Calculated properties

Q: What does GFN1-xTB (tight binding) give for AlGaInP<sub>3</sub> (P3m1, No. 156)?
A: The lowest Γ-point phonon frequency excluding acoustic modes (imaginary reported as negative) is 50.33 1/cm.

Task: estimate the PBEsol result for MoZrN2 (P4/nmm).
Answer: volume per atom 10.8 A^3/atom

Q: What does LDA give for Cu<sub>2</sub>SrSe<sub>2</sub> (I4/mmm, No. 139) (remark: doubtful)?
A: The average electron effective mass is 0.22 mₑ.

Experiment gives unstrained MgF2 (P42/mnm) a volume of 10.87 Å³/atom (diffraction).
Q: What does PET-MAD-S 1.6 (machine-learned potential) give for sellaite (magnesium fluoride) (-2% uniaxial deformation along [001])?
A: The volume per atom is 10.7 A^3/atom.